DFT results

1. bcc Fe (space group Im3̄m), +3% biaxial strain in the (001) plane, other dimensions held: DFT (PBEsol) N(E) within ~0.2 eV of E_F 0.989 states/eV per atom, average v_F 3.754 10⁵ m/s, spin polarisation of the electronic states near the Fermi level 37.59 %, largest atomic spin magnetic moment 2.260 μ_B; vs measured: unstrained Fe (Im-3m): ordered moment 2.2 μB (for Fe, neutron scattering)